Formula & Symmetry & System & Theory & Remark & Result & expt. \\
\hline
orthorhombic Ti3WIrCu5 & Amm2 & at 4 gigapascals & r2SCAN+rVV10 & - & calculated band gap 0.00 eV & - \\
rhombohedral NiFe2MoO6 & R3 & - & r2SCAN & - & maximum atom-resolved spin moment 3.800 Bohr magnetons & - \\
monoclinic Cd3ZnSe2Te2 & Cm & -1% [001] uniaxial strain & HSE06@PBE & - & calculated lowest direct bandgap 1.221 eV & - \\
ScAgSe2 & R3m & on the lattice of ScAgS2 & mBJ & - & calculated band gap 1.01 eV & - \\
defect chalcopyrite HgAl2Se4 & I-4 & -1.5% biaxial strain in the (110) plane & PBEsol & - & lowest q = 0 optical phonon frequency ν_opt (minus sign if imaginary) 48.97 cm⁻¹; average electronic part of the relative permittivity 7.579; static refractive index n(0) averaged over directions 2.753 & - \\
delta-ZrH2 & Fm-3m & - & LDA & - & mean atomic volume 8.8 Å3/atom & ZrH2 (I4/mmm): volume = 9.25 Å³/atom (diffraction) \\
TiWAl2Co2 & C2221 & - & PET-OMat-S (machine-learned potential) & - & mean atomic volume 13.3 Å3/atom & - \\
CuAu-ordered Ga0.5Al0.5N & - & - & PBE & - & relative energy vs. the Cm polymorph 9.00 meV/atom & - \\
TiNbGe2Si2 & C2 & - & PBEsol & - & heat of formation -0.55 eV/atom & - \\
hexagonal NbSiC2 & P63mc & - & PET-MAD-S 1.6 (machine-learned potential) & - & elastic constant C44 66.29 GPa & - \\
rutile hafnium dioxide & - & - & MS2 & doubtful: it includes the strain energy of another functional's geometry & heat of formation -3.66 eV/atom & HfO2 (P21/c): formation enthalpy = -1145 kJ/mol (298 K, Barin thermochemical tables) \\
rhombohedral PbHgTe2 & R-3m & at 3 gigapascals & PBEsol & - & mean atomic volume 28.5 Å3/atom & - \\
MnFe7N2 & P4/mmm & - & SevenNet-l3i5 (machine-learned potential) & without LO-TO splitting & highest optical phonon frequency at Γ 639 cm⁻¹ & - \\
monoclinic Mg2Zn2S3Se & Pm & - & r2SCAN+D3(BJ) & - & calculated lowest direct bandgap 2.513 eV & - \\
CuHgO2 & P3m1 & - & r2SCAN+D3(BJ) & - & D(E) averaged from about 0.2 eV below to about 0.2 eV above EF 0.775 states/eV per atom; average vF 1.945 10⁵ m/s & - \\
rhombohedral Cd5ZnTe6 & R3 & - & Stillinger-Weber (force field) & - & mean atomic volume 33.0 Å3/atom & - \\
tetragonal ordered Ta0.5Nb0.5Ru & P4/mmm & - & rSCAN & doubtful: it includes the strain energy of another functional's geometry & heat of formation -0.31 eV/atom & - \\
β-SbO2 & C2/c & +3% uniaxial strain along [100] & PBEsol & - & elastic strain energy 7.525 meV/atom; applied uniaxial stress (σ > 0 for tension) 6.164 GPa & - \\
trigonal LiSb2GaSe5 & P3m1 & - & optB88-vdW & - & mean atomic volume 24.7 Å3/atom & - \\
Ge2Bi2Te5 & R3m & -1.5% uniaxial strain along [1-100], other dimensions held & LDA & - & elastic strain energy 1.692 meV/atom; applied uniaxial stress (σ > 0 for tension) -1.213 GPa & - \\
monoclinic Ge8S3Se2Te3 & C2/m & - & HSE06@PBE & - & calculated lowest direct bandgap 0.481 eV & - \\
zinc-blende cuprous chloride & F-43m & -1% [001] uniaxial strain & PBE+D4 & - & elastic strain energy 0.089 meV/atom; applied uniaxial stress (σ > 0 for tension) -0.119 GPa & - \\
rhombohedral ScLaLuAlO6 & R3 & - & SevenNet-l3i5 (machine-learned potential) & - & mean atomic volume 12.1 Å3/atom & - \\
orthorhombic BaCaMg2Zn2 & Amm2 & (100)-plane biaxial strain: -1% & PBE & - & mean atomic volume 26.2 Å3/atom & - \\
orthorhombic molybdenum hemicarbide & - & (001)-plane biaxial strain: +1% & PBEsol & doubtful: it includes the strain energy of another functional's geometry & elastic strain energy -0.070 meV/atom & - \\
monoclinic TiMo7 & C2/m & - & r2SCAN & - & unit cell dimension a 5.458 angstrom; b-axis length 8.931 angstrom; unit cell dimension c 5.446 angstrom; crystal density 9.543 g/cm^3; mean nearest-neighbour (NN) spacing 2.712 angstrom; cell angle beta (conventional cell) 109.4 ° & - \\
cubic MnRhIn2 & Fm-3m & at 3 gigapascals & PBE & - & net magnetic moment μ 0.94 μ_B/atom & - \\
tetragonal ordered Mg0.5Zn0.5Cu3 & P4/mmm & (110)-plane biaxial strain: -0.8% & PBEsol & - & mean atomic volume 12.2 Å3/atom & - \\
tungsten disulphide & - & two-dimensional structure, biaxial in-plane strain ε = +1.2% & HSE06 & - & calculated band gap 2.28 eV & - \\
Sr2RuNbO6 & I4/m & -4.5% biaxial strain in the (001) plane & PBEsol & - & D(E) averaged from about 0.2 eV below to about 0.2 eV above EF 0.299 states/eV per atom; spin polarisation in the vicinity of the Fermi level -82.44 %; maximum atom-resolved spin moment 0.556 Bohr magnetons & - \\
rhombohedral Zr2Ti2VN5 & R3m & - & revTPSS & - & calculated band gap 0.00 eV & - \\
tetragonal Cu9InSnSb & P4mm & - & MACE-MPA-0 (machine-learned potential) & - & incompressibility 106 GPa & - \\